crystal; space group; system; theory; atomic volume [Å^3/atom]; lab value
La₂NiCuGe₂; P6̄m2; +2% biaxial strain in the (0001) plane; MACE-MPA-0 (machine-learned potential); 22.4; -
BaCuSb; P6₃/mmc; -; DFT (r2SCAN); 29.3; -
C16 Al₂Cu; -; -2.25% uniaxial strain along [100]; PET-OMAD-S (machine-learned potential); 14.4; unstrained Al2Cu (I4/mcm): volume = 14.96 Å³/atom (diffraction)
La₂FeAlO₆; C2/m; +2% biaxial strain in the (001) plane; DFT (r2SCAN); 11.8; -